DFT results

RaIr2O6 (space group P-31m) | DFT-r2SCAN | largest atomic magnetic moment: 0.39 μ_B | saturation magnetization: 0.00 T | E(lowest non-FM order) − E(FM): -11 meV per magnetic atom
Pd3GeP16F48 (space group R3m) | r2SCAN+rVV10 (remark: the magnetic order is undecided) | largest atomic magnetic moment: 0.49 μ_B | saturation magnetization: 0.02 T
UAuGa5 (space group P4/mmm) | DFT-r2SCAN | largest atomic magnetic moment: 2.12 μ_B | saturation magnetization: 0.20 T | abs(P(EF)): 11 % | E(lowest non-FM order) − E(FM): 10 meV per magnetic atom
Zn3Mn9O16 (space group P-4m2) | r2SCAN+U (remark: the magnetic order is undecided) | largest atomic magnetic moment: 4.02 μ_B | saturation magnetization: 0.19 T | E(lowest non-FM order) − E(FM): -44 meV per magnetic atom
HgCr2S4 (space group Fd-3m) | DFT-r2SCAN | largest atomic magnetic moment: 2.80 μ_B | saturation magnetization: 0.51 T | E(lowest non-FM order) − E(FM): 12 meV per magnetic atom [measured: ordered moment 2.7 μB (for Cr, give or take 0.1, at 1.5 K, by neutron diffraction, on a powder), saturation moment per atom 0.8571 μB (2 K, SQUID magnetometry)]
GdMg (space group P4/mmm) | DFT-r2SCAN | largest atomic magnetic moment: 7.53 μ_B | saturation magnetization: 0.00 T | abs(P(EF)): 0.00 % | E(lowest non-FM order) − E(FM): -11 meV per magnetic atom [measured: GdMg (Pm-3m): net moment 2.5 μB/atom (roughly, the net moment of a canted state, at a low temperature, by magnetisation measurements)]
Sr15Ge16IrO48 (space group I-42m) | DFT-r2SCAN (remark: the magnetic order is undecided) | largest atomic magnetic moment: 2.05 μ_B | saturation magnetization: 0.04 T | E(lowest non-FM order) − E(FM): 0.0 meV per magnetic atom
AgMn4O8 (space group Cm) | DFT-HSE06 | largest atomic magnetic moment: 3.25 μ_B | saturation magnetization: 0.08 T | E(lowest non-FM order) − E(FM): -18 meV per magnetic atom
UIrSn (space group P-62m) | r2SCAN+rVV10 | largest atomic magnetic moment: 2.23 μ_B | saturation magnetization: 0.00 T | abs(P(EF)): 0.00 % | E(lowest non-FM order) − E(FM): -6 meV per magnetic atom
UMn (space group Fd-3m) | DFT-r2SCAN | largest atomic magnetic moment: 3.15 μ_B | saturation magnetization: 0.34 T | abs(P(EF)): 82 %
Pb15Zr16OsO48 (space group P1) | DFT-r2SCAN (remark: the magnetic order is undecided) | largest atomic magnetic moment: 0.99 μ_B | saturation magnetization: 0.02 T | E(lowest non-FM order) − E(FM): 0.0 meV per magnetic atom
MnIn31P32 (space group P-43m) | DFT-r2SCAN (remark: the magnetic order is undecided) | largest atomic magnetic moment: 3.90 μ_B | saturation magnetization: 0.03 T | abs(P(EF)): 97 % | E(lowest non-FM order) − E(FM): 0.0 meV per magnetic atom
Th2Fe3B6 (space group Cmmm) | DFT-r2SCAN | largest atomic magnetic moment: 2.39 μ_B | saturation magnetization: 0.00 T | abs(P(EF)): 0.00 % | E(lowest non-FM order) − E(FM): -39 meV per magnetic atom
Ag16Be7CrGe8S32 (space group I-4) | r2SCANh (remark: the magnetic order is undecided) | largest atomic magnetic moment: 3.27 μ_B | saturation magnetization: 0.04 T
tetragonal Fe3B (space group I-4) | DFT-r2SCAN | largest atomic magnetic moment: 2.65 μ_B | saturation magnetization: 2.16 T | abs(P(EF)): 32 % | E(lowest non-FM order) − E(FM): 126 meV per magnetic atom [measured: saturation magnetisation 1.62 T (tetragonal, 298 K)]
Ti2WO6 (space group P-31m) | r2SCAN+U | largest atomic magnetic moment: 0.94 μ_B | saturation magnetization: 0.24 T | E(lowest non-FM order) − E(FM): 2 meV per magnetic atom
Ti2VPt5 (space group Ibam) | DFT-r2SCAN | largest atomic magnetic moment: 1.54 μ_B | saturation magnetization: 0.00 T | abs(P(EF)): 0.00 % | E(lowest non-FM order) − E(FM): -21 meV per magnetic atom
La2YAs2 (space group P4/mbm) | DFT-r2SCAN (remark: the magnetic order is undecided) | largest atomic magnetic moment: 0.11 μ_B | saturation magnetization: 0.05 T | abs(P(EF)): 38 % | E(lowest non-FM order) − E(FM): 3 meV per magnetic atom
Zr2Zn3Al (space group R-3m) | r2SCAN+rVV10 | largest atomic magnetic moment: 0.53 μ_B | saturation magnetization: 0.00 T | abs(P(EF)): 0.00 % | E(lowest non-FM order) − E(FM): -5 meV per magnetic atom
Fe2CoAl8 (space group C2/m) | DFT-r2SCAN | largest atomic magnetic moment: 1.30 μ_B | saturation magnetization: 0.00 T | abs(P(EF)): 0.00 %
Sr4BiV6MoO22 (space group P1) | DFT-r2SCAN | largest atomic magnetic moment: 1.40 μ_B | saturation magnetization: 0.00 T | E(lowest non-FM order) − E(FM): -8 meV per magnetic atom
Fe53Rh (space group R32) | DFT-r2SCAN | largest atomic magnetic moment: 2.99 μ_B | saturation magnetization: 2.60 T | abs(P(EF)): 68 % | E(lowest non-FM order) − E(FM): 40 meV per magnetic atom
Mg3NiO4 (space group Pm-3m) | r2SCAN+U+rVV10 | largest atomic magnetic moment: 1.64 μ_B | saturation magnetization: 0.00 T | E(lowest non-FM order) − E(FM): -141 meV per magnetic atom
Ba24AlV7O40 (space group I-4m2) | r2SCAN+U (remark: the magnetic order is undecided) | largest atomic magnetic moment: 0.72 μ_B | saturation magnetization: 0.02 T | E(lowest non-FM order) − E(FM): 0.0 meV per magnetic atom